| compound | symmetry | system | theory | result | expt. |
|---|---|---|---|---|---|
| TiZr₂Ta₅Si₄ | Cmm2 | -3% uniaxial strain along [010], other dimensions held | DFT-LDA | density of states N(E) averaged over approximately E_F ± 0.4 eV 0.563 states/eV per atom; energy relative to the unstrained structure 17.11 meV atom⁻¹; uniaxial stress (+ tensile, − compressive) -12.06 GPa | - |
| ordered Sn₀.₅Si₀.₅O₂ | C2 | - | DFT-LDA | shortest Sn–neighbor distance in the first coordination shell 1.903 angstrom; maximum distance from Sn to its first-shell neighbors 1.933 angstrom | - |
| HfSi4C5 | I-4 | - | GGA-PBEsol | single-crystal elastic constant C13 151.8 GPa; single-crystal elastic constant C33 316.5 GPa; single-crystal elastic constant C44 132.8 GPa; ν_H 0.278; isotropic aggregate V_P 8.163 km/s; polycrystalline shear wave velocity 4.529 km/s | - |
| LiNbO3-type MnTiO₃ | - | +3% biaxial strain in the (0001) plane | GGA-PBE | calculated lowest direct bandgap 1.290 eV | - |
| Ta3VN4O4 | Cm | +3% uniaxial strain along [010] | SevenNet-l3i5+D3(BJ) (machine-learned potential) | volume 13 Å^3/atom | - |
| Ta₂Nb₅N₇ | C2/m | - | GGA-PBE | density of states N(E) averaged over approximately E_F ± 0.4 eV 0.385 states/eV per atom | - |
| Ti | P6/mmm | - | rev-vdW-DF2 | isotropic aggregate V_P 6.455 km/s; polycrystalline shear wave velocity 3.541 km/s; θ_D^el 459.0 K | Ti (P63/mmc): longitudinal speed of sound = 6100 m/s, or 6.1 km/s (298 K), transverse speed of sound = 3.125 km/s (polycrystal, 295 K); Ti (α, P63/mmc): Debye temperature = 420 K (calorimetric) |
| PbBr2 | R-3m | - | rVV10 | lowest zone-center optical phonon frequency (negative if imaginary) 67.58 1/cm | - |
| InAl₂GaAs₃Sb | P1 | P1 order with 58% unlike pairs | PET-MAD-S 1.6 (machine-learned potential) | G_H 32.48 GPa; Young's modulus E in the Hill approximation 82.40 GPa; highest Gamma-point phonon wavenumber of the calculated cell 351.8 1/cm; energy measured from that of the Cm ordering with an unlike-pair fraction of 54% 0.583 meV atom⁻¹; ν_H 0.269; Vickers hardness predicted by an empirical model 4.904 GPa | - |
| AlGa3O6 | Cm | -1% biaxial strain in the (010) plane | GGA-PBE | electron effective mass m* 0.27 mₑ | - |
| Ag₂GaAlS₄ | I4̄ | +2.4% biaxial strain in the (001) plane | GGA-PBEsol | calculated lowest direct bandgap 1.362 eV | - |
| hexagonal BN | - | +2% biaxial strain in the (0001) plane | rev-vdW-DF2 | energy relative to the unstrained structure 22.55 meV atom⁻¹; mean biaxial stress (tension positive) 19.58 GPa | - |
| Ba₃Sn₂ | P4₃2₁2 | +1% uniaxial strain along [001] | GGA-PBEsol | energy relative to the unstrained structure 0.494 meV atom⁻¹; uniaxial stress (+ tensile, − compressive) 0.448 GPa | - |
| CdO | Fm3̄m | on the lattice of CaO | GGA-PBEsol | compression modulus 118 GPa | unstrained CdO (Fm-3m): bulk modulus = 140 GPa |
| ordered Zr₀.₅Ti₀.₅N | R3̄m | +2% biaxial strain in the (0001) plane | GGA-PBE | density of states N(E) averaged over approximately E_F ± 0.2 eV 0.390 states/eV per atom | - |
| La₄O₃S₃ | P2/m | at 1.5 GPa | GGA-PBEsol | a 6.614 angstrom; length of lattice vector b 3.882 angstrom; cell length c 8.125 angstrom; density 5.617 g/cm3; mean NN distance 2.534 angstrom; shortest S–neighbor distance in the first coordination shell 2.686 angstrom | - |